Simulation summary

Pd₂In₃ [P-3m1]; r2SCAN, from the Fermi surface; mean plasma frequency 5.75 eV
LaScSi₃ [Cmcm]; r²SCAN; electrical resistivity of a square nanowire 8 nm wide at 300 K (r2SCAN) 37.9 μΩ·cm
Ni₂InSbO₆ [R3]; r2SCAN+U; modulus of elasticity in shear 84 GPa; Young's modulus of elasticity 218 GPa
ordered Mg₀.₅Hg₀.₅SiP₂ [I-4]; HSE06; calculated energy band gap 2.19 eV
K₂SnAs₂S₆ [P-3]; r2SCAN+rVV10; ρ 3.23 g/cm³; E_hull (compound itself excluded from the hull) -30 meV/atom; cohesive energy (E_coh) 3.45 eV per atom; vs experiment: K2SnAs2S6 (phase not stated): density 3.18 g/cm³ (calculated from X-ray cell)
CuAlTeSe [Cc]; HSE06; calculated lowest direct bandgap 2.18 eV; ρ 5.00 g/cm³; E_hull (compound itself excluded from the hull) 16 meV/atom
VSbO₄ (vanadium antimonate) [Pbcn]; HSE06; calculated energy band gap 3.15 eV
Ni2In-type MnPtGa; r²SCAN; max. atomic moment 4.04 Bohr magnetons; magnetisation μ0M 1.05 T; abs(P(EF)) 2 %; E(lowest non-FM order) − E(FM) 40 meV per magnetic atom; vs experiment: saturation moment per atom 1.05 μB (Ni2In type, powder, magnetometry)
MnP-type palladium monosilicide [Pnma]; r²SCAN; blueshift of the highest-frequency Raman-active mode under 1% linear compression 16.2 cm^-1
CaSn2O4 [Imma]; r2SCAN with the gap of HSE06, with independent particles; k (film, λ = 633 nm) 0.00; optical constant n of the film at a wavelength of 633 nm 2.27
Sc3Ru2Ge3 [Cmcm]; r²SCAN; K0 125 GPa
V2B [I4/mcm], (332) surface; r²SCAN; vacuum work function 4.42 eV